Simulation summary

Experiment gives unstrained Ga2Se3 (Cc) a volume of 24.56 Å³/atom (diffraction). When β-Ga2Se3 (biaxial ε∥ = +0.8%, (001) plane) is calculated with r²SCAN, the average volume per atom is 26 A^3/atom.

We ran rSCAN on RhPd (P-3m1) and found that its average volume per atom is 14 A^3/atom.